Computed values

Within DFT (r2SCAN), a (331)-oriented surface of cubic HfNb₂Mo (Fm-3m) is found to have an electron work function of 3.93 eV.
Within AMSET without the carriers' screening of phonons (r2SCAN's bands fitted to HSE06's, with spin-orbit coupling), orthorhombic Ag₂BiO₃ (Pnn2) is found to have an n-type carrier mobility at 900 K computed with AMSET of 0.0 cm²/Vs, a maximum n-type power factor at 900 K (AMSET) of 1.3 μW/(cm K²), a Seebeck coefficient calculated with AMSET at 900 K and an electron concentration of 10¹⁹ cm⁻³ of -562 μV/K, a ZT at optimal n-type doping (T = 900 K, assumed κL) of 0.11, a second-best-axis μn at 900 K computed with AMSET of 0.0 cm²/Vs and an inverse electron lifetime due to polar phonons in the impurity-free crystal at 900 K of 806.2 per ps.
orthorhombic CuHgSI (Pna2₁) was studied in r2SCAN+rVV10, where its volume per atom equals 25.9 A^3/atom. In experiments on it, the volume is 26.18 Å³/atom (diffraction).
orthorhombic YNiAg (Cmcm) was studied in Meep, on r2SCAN, where its extinction ratio of the wire grid at 193 nm equals 11.2 dB and its wire-grid transmission for the passed polarisation at 193 nm equals 23 %.
Within DFT (r2SCAN), a (10-12)-oriented surface of hexagonal CaHf₃N₄ (P6₃/mmc) is found to have an electron work function of 2.90 eV.
A (015)-oriented surface of orthorhombic Li₄MgHg₃ (Immm) was studied in DFT (r2SCAN), where its surface energy γ equals 0.68 J/m^2.
Within DFT (r2SCAN), cubic Y₁₂Ni₆Zn (Im-3) is found to have a shear modulus G of 24 GPa and a Young's modulus E of 63 GPa.
Within r2SCAN+rVV10, orthorhombic BiSeCl (Pnma) is found to have a ρ of 6.74 g cm⁻³, a ΔE vs. competing phases of -30 meV/atom and a cohesive energy of 3.01 eV atom⁻¹.